{"formula": "HoPtSn", "sg": "P-62m, hexagonal", "xc": "r2SCAN meta-GGA", "cell volume per atom [Å3/atom]": 21, "experiment": "volume 21.00 Å³/atom (diffraction)"}
{"formula": "dicobalt boride", "sg": "I4/mcm, tetragonal", "xc": "r2SCAN meta-GGA", "cell volume per atom [Å3/atom]": 9, "experiment": "volume 8.85 Å³/atom (diffraction)"}
{"formula": "BaSrAl6", "sg": "Amm2", "xc": "BEEF-vdW", "cell volume per atom [Å3/atom]": 25}
{"formula": "Zr3Co2RuSb3", "sg": "I-4m2, tetragonal", "xc": "DFT-LDA", "cell volume per atom [Å3/atom]": 19}
{"formula": "lithium calcium orthophosphate", "sg": "I-4, tetragonal", "xc": "r2SCAN+rVV10", "cell volume per atom [Å3/atom]": 11, "experiment": "LiCaPO4 (P31c): volume 11.63 Å³/atom (diffraction)"}
{"formula": "KNa2PO4", "sg": "I-42m, tetragonal", "xc": "r2SCAN meta-GGA", "cell volume per atom [Å3/atom]": 14}
{"formula": "Th2Sn", "sg": "P6_3/mmc, hexagonal", "xc": "DFT (PBE)", "cell volume per atom [Å3/atom]": 30}
{"formula": "TlCu5Se3", "sg": "P1, triclinic", "xc": "r2SCAN meta-GGA", "cell volume per atom [Å3/atom]": 19}
{"formula": "Na4CO4", "sg": "C2/c", "xc": "r2SCAN meta-GGA", "cell volume per atom [Å3/atom]": 11}
{"formula": "Sr2CoO4", "sg": "I4/mmm", "xc": "r2SCAN meta-GGA", "cell volume per atom [Å3/atom]": 13}
{"formula": "KNaLu2O4", "sg": "R-3m, rhombohedral", "xc": "r2SCAN meta-GGA", "cell volume per atom [Å3/atom]": 14}
{"formula": "MgZnS2", "sg": "I-42d, tetragonal", "xc": "r2SCAN meta-GGA", "cell volume per atom [Å3/atom]": 21}
{"formula": "D019 Fe3Sn", "xc": "r2SCAN meta-GGA", "cell volume per atom [Å3/atom]": 14, "experiment": "volume 13.98 Å³/atom (diffraction)"}
{"formula": "Nb3Rh", "sg": "Pm-3n", "xc": "DFT (PBE)", "cell volume per atom [Å3/atom]": 17, "experiment": "volume 16.73 Å³/atom (diffraction)"}
{"formula": "W2CS2", "sg": "P6_3/mmc, hexagonal", "xc": "r2SCAN meta-GGA", "cell volume per atom [Å3/atom]": 15}
{"formula": "LaCuAs2", "sg": "C2/m, monoclinic", "xc": "r2SCAN meta-GGA", "cell volume per atom [Å3/atom]": 21}
{"formula": "TlTaS3", "sg": "Pnma, orthorhombic", "xc": "r2SCAN meta-GGA", "cell volume per atom [Å3/atom]": 24, "experiment": "volume 22.97 Å³/atom (diffraction)"}
{"formula": "Li4B3N3Te2", "sg": "P321", "xc": "HSE06+D3", "cell volume per atom [Å3/atom]": 15}
{"formula": "Ac8(AsO3)7(AsO4)", "sg": "P1, triclinic", "xc": "DFT-LDA", "cell volume per atom [Å3/atom]": 15}
{"formula": "Ni2RhPd2", "sg": "I4mm, tetragonal", "xc": "r2SCAN meta-GGA", "cell volume per atom [Å3/atom]": 13}
{"formula": "Ca3Cu7Al2", "sg": "C2/m", "case": "no spin", "xc": "r2SCAN meta-GGA", "cell volume per atom [Å3/atom]": 17}
{"formula": "V8Pt", "sg": "P-3m1", "xc": "DFT (PBE)", "cell volume per atom [Å3/atom]": 14}
{"formula": "NaH", "sg": "P63/mmc", "xc": "r2SCAN meta-GGA", "cell volume per atom [Å3/atom]": 16, "experiment": "NaH (Fm-3m): volume 14.53 Å³/atom (diffraction)"}
{"formula": "ZnBeTe2", "sg": "Pmc2_1, orthorhombic", "xc": "HSE06 hybrid DFT", "cell volume per atom [Å3/atom]": 26}
{"formula": "thorium diantimonide", "sg": "P4/nmm, tetragonal", "xc": "r2SCAN+rVV10", "cell volume per atom [Å3/atom]": 29, "experiment": "volume 28.97 Å³/atom (diffraction)"}
{"formula": "Ba2PdF6", "sg": "Cmce, orthorhombic", "xc": "r2SCAN+rVV10", "cell volume per atom [Å3/atom]": 18, "experiment": "volume 18.02 Å³/atom (diffraction)"}
{"formula": "BaPaIr2", "sg": "Pmmn", "xc": "r2SCAN meta-GGA", "cell volume per atom [Å3/atom]": 26}
{"formula": "TeSeI2", "sg": "R3m, rhombohedral", "xc": "optB86b-vdW", "cell volume per atom [Å3/atom]": 33}
{"formula": "Cu3GeS3Cl", "sg": "R3m", "xc": "r2SCAN meta-GGA", "cell volume per atom [Å3/atom]": 19}
{"formula": "beta-silver aluminium oxide", "xc": "r2SCAN meta-GGA", "cell volume per atom [Å3/atom]": 13, "experiment": "volume 12.73 Å³/atom (diffraction)"}
{"formula": "K4Zr6SbTe11", "sg": "Pm, monoclinic", "xc": "r2SCAN meta-GGA", "cell volume per atom [Å3/atom]": 34}
{"formula": "KIrPtSb2", "sg": "I-4m2, tetragonal", "xc": "r2SCAN+rVV10", "cell volume per atom [Å3/atom]": 25}